{"formula": "Pd-Pt-Ni compound PdPtNi2", "sg": "P4/mmm", "case": "lattice fixed to that of FePtNi2", "xc": "r2SCAN", "magnetization M [μB per atom]": 0.58}
{"formula": "ThCs2Br5I", "sg": "I4mm", "case": "uniaxial strain ∥ [100]: +1.6%", "xc": "r2SCAN", "E_strained − E_unstrained [meV/atom]": 0.417, "uniaxial stress (tension positive) [GPa]": 0.189}
{"formula": "In2Ga4P3Sb3", "sg": "P3m1", "xc": "PBEsol", "formation enthalpy [eV atom⁻¹]": -0.13}
{"formula": "MgPtZnIn", "sg": "F-43m", "xc": "PET-OMAD-S (machine-learned potential)", "lowest zone-center optical phonon frequency (negative if imaginary) [cm^-1]": 76.80}
{"formula": "Sc-Hf-Au compound Sc2HfAu2", "sg": "P-3m1", "xc": "LDA", "formation enthalpy [eV atom⁻¹]": -0.48}
{"formula": "rubidium sodium indium iodide (Rb2NaInI4)", "sg": "P2/m", "xc": "HSEsol", "volume [Å^3/atom]": 42.7}
{"formula": "Cu-Pt compound Cu3Pt", "sg": "Pm-3m", "xc": "PET-OMAD-S (machine-learned potential)", "isotropic shear modulus μ (Hill approximation) [GPa]": 59.76, "Young's modulus (Voigt–Reuss–Hill average) [GPa]": 161.8, "elastic constant C11 [GPa]": 226.8, "elastic constant C12 [GPa]": 163.6, "elastic constant C44 [GPa]": 91.44, "Voigt-Reuss-Hill Poisson ratio ν_VRH": 0.354}
{"formula": "tantalum disilicide (TaSi2)", "sg": "P4/nmm", "xc": "r2SCAN", "volume [Å^3/atom]": 15.4, "measured": "TaSi2 (P6422): volume 14.47 Å³/atom (diffraction)"}
{"formula": "Ta-Ir-Ga compound TaIr2Ga", "sg": "P4/mmm", "xc": "PBEsol", "remark": "without LO-TO splitting", "highest Γ-point phonon frequency [cm^-1]": 229}
{"formula": "Li2HgSnSeTe3", "sg": "Cm", "case": "+2.4% uniaxial strain along [010]", "xc": "PET-OMat-S (machine-learned potential)", "E_strained − E_unstrained [meV/atom]": 1.998, "uniaxial stress (tension positive) [GPa]": 0.822}
{"formula": "MoPt2-type Pt2W", "xc": "OFR2", "volume [Å^3/atom]": 15.0}
{"formula": "VPt5", "sg": "Cmmm", "case": "on the lattice of TiPt5", "xc": "MS-B86bl", "magnetization M [μB per atom]": 0.19}
{"formula": "Sr3STe2", "sg": "I4/mmm", "xc": "PBEsol", "elastic constant C13 [GPa]": 12.27, "elastic constant C33 [GPa]": 95.44, "elastic constant C44 [GPa]": 17.14, "Voigt-Reuss-Hill Poisson ratio ν_VRH": 0.240, "longitudinal wave velocity of the polycrystalline aggregate [km/s]": 3.946, "aggregate shear-wave velocity VS [km/s]": 2.307}
{"formula": "cesium lithium telluride (CsLiTe)", "sg": "Pnma", "xc": "PBEsol", "remark": "doubtful", "hole eff. mass (directional harmonic avg.) [m_0]": 0.769}
{"formula": "Ba-Ni-Li-Ga compound BaNiLiGa", "sg": "R3m", "xc": "HSE06", "lowest zone-center optical phonon frequency (negative if imaginary) [cm^-1]": 22.26}
{"formula": "TiAgB", "sg": "Cmcm", "xc": "BEEF-vdW", "mean density of states in a window of roughly ±0.2 eV centred on EF [states/eV per atom]": 0.481}
{"formula": "AgCuHgSnS4", "sg": "I-4", "case": "+1.5% biaxial strain in the (100) plane, other dimensions held", "xc": "HSE06", "computed electronic band gap [eV]": 0.78}
{"formula": "BaB2SiS6", "sg": "P1", "xc": "HSE06", "theoretical density [g/cm³]": 3.263, "avg. NN distance rNN [angstrom]": 2.082, "lattice parameter a [angstrom]": 5.785, "lattice constant b [angstrom]": 5.921, "cell length c [angstrom]": 6.000, "mean bond length between the S site and its 2 nearest neighbours [angstrom]": 2.002}
{"formula": "RbLiCl2", "sg": "P4/nmm", "xc": "r2SCAN+D3(BJ)", "εs": 6.3}
{"formula": "CaRh4P3", "sg": "P4/mmm", "xc": "r2SCAN", "phonon resistivity ρph perpendicular to c at room temperature [μΩ·cm]": 20.34, "c-axis ρe-ph at room temperature [μΩ·cm]": 22.98, "electron-phonon coupling parameter": 0.275, "electron MFP at room temperature [nm]": 12.49}
{"formula": "HgZnGe2Bi4", "sg": "I-4", "xc": "SevenNet-l3i5 (machine-learned potential)", "isotropic shear modulus μ (Hill approximation) [GPa]": 5.25, "Young's modulus (Voigt–Reuss–Hill average) [GPa]": 15.00, "elastic constant C11 [GPa]": 41.05, "elastic constant C12 [GPa]": 33.92, "elastic constant C13 [GPa]": 31.48, "elastic constant C33 [GPa]": 39.47}
{"formula": "Mo-Ni compound MoNi5", "sg": "P-1", "xc": "LDA", "mean density of states in a window of roughly ±0.4 eV centred on EF [states/eV per atom]": 1.030}
{"formula": "rubidium palladium hydride (Rb2PdH6)", "sg": "Fm-3m", "case": "under an applied pressure of 3 GPa", "xc": "r2SCAN", "volume [Å^3/atom]": 14.9}
{"formula": "magnesium beryllium selenide (MgBe3Se4)", "sg": "P-43m", "xc": "r2SCAN", "hole eff. mass (directional harmonic avg.) [m_0]": 0.457, "highest zone-center phonon frequency of the computed cell [cm^-1]": 540.5, "mixing energy relative to MgSe and BeSe in the F-43m structure [meV/atom]": 73.28}
{"formula": "barium strontium hafnium oxide (BaSrHf2O6)", "sg": "R3", "xc": "r2SCAN", "remark": "without LO-TO splitting", "highest Γ-point phonon frequency [cm^-1]": 674}
{"formula": "Hf-Mn-Fe compound Hf2Mn3Fe", "sg": "R-3m", "case": "uniaxial strain ∥ [0001]: +1%", "xc": "OFR2", "mean density of states in a window of roughly ±0.2 eV centred on EF [states/eV per atom]": 0.784, "degree of spin polarisation around EF [%]": 22.05, "maximum spin magnetic moment on a single atom [μB]": 1.725}
{"formula": "RbAuSeSO8", "sg": "P1", "xc": "r2SCAN", "remark": "doubtful", "me* [m_0]": 4.08}
{"formula": "BiSbGeO5", "sg": "Cm", "case": "uniaxial strain ∥ [001]: +1.6%", "xc": "r2SCAN", "longest Ge bond length in the first coordination shell [angstrom]": 1.796, "mean transverse normal strain [%]": -0.260}
{"formula": "Os2Ca2Si2C", "sg": "C2/m", "xc": "r2SCAN+SOC", "volume [Å^3/atom]": 17.4}
{"formula": "Pb3HgS2Te2", "sg": "Cm", "xc": "HSE06", "volume [Å^3/atom]": 34.3}
{"formula": "ZrSrP2O8", "sg": "P-3m1", "xc": "LDA", "formation enthalpy [eV atom⁻¹]": -3.14}
{"formula": "cubic double perovskite strontium aluminum niobate", "xc": "PBEsol", "isotropic shear modulus μ (Hill approximation) [GPa]": 112.6, "Young's modulus (Voigt–Reuss–Hill average) [GPa]": 279.6, "elastic constant C11 [GPa]": 318.4, "elastic constant C12 [GPa]": 111.5, "elastic constant C44 [GPa]": 119.2, "Voigt-Reuss-Hill Poisson ratio ν_VRH": 0.242}